## BaMgPt2Si (I-4m2)
PET-MAD-S 1.6 (machine-learned potential) results
shear modulus (Hill average): 31.65 GPa
Young's modulus (Hill average): 84.20 GPa
elastic constant C11: 136.0 GPa
elastic constant C12: 54.62 GPa
elastic constant C13: 63.59 GPa
elastic constant C33: 110.4 GPa

## WRe₂O₈ (P3̄m1, no. 164)
r2SCAN+rVV10 results
density: 6.875 g/cm³
mean distance to the nearest neighbour: 1.783 Å
lattice constant a: 5.613 Å
lattice constant c: 6.057 Å

## CsScSe₂ (R3̄m, no. 166)
r2SCAN-L results
hole mass (harmonic mean over directions): 0.449 m_e

## B-type scandium oxide, -1.5% uniaxial strain parallel to [001]
PBEsol results
lowest optical phonon at the zone centre (negative if imaginary): 118.3 cm⁻¹
mean electronic relative permittivity: 5.066
long-wavelength refractive index (mean over directions): 2.251
lab value: unstrained Sc2O3 (Ia-3): electronic permittivity = 4 (from n squared), refractive index = 1.9943 (single crystal, at 589.3 nm, small-prism refractometry)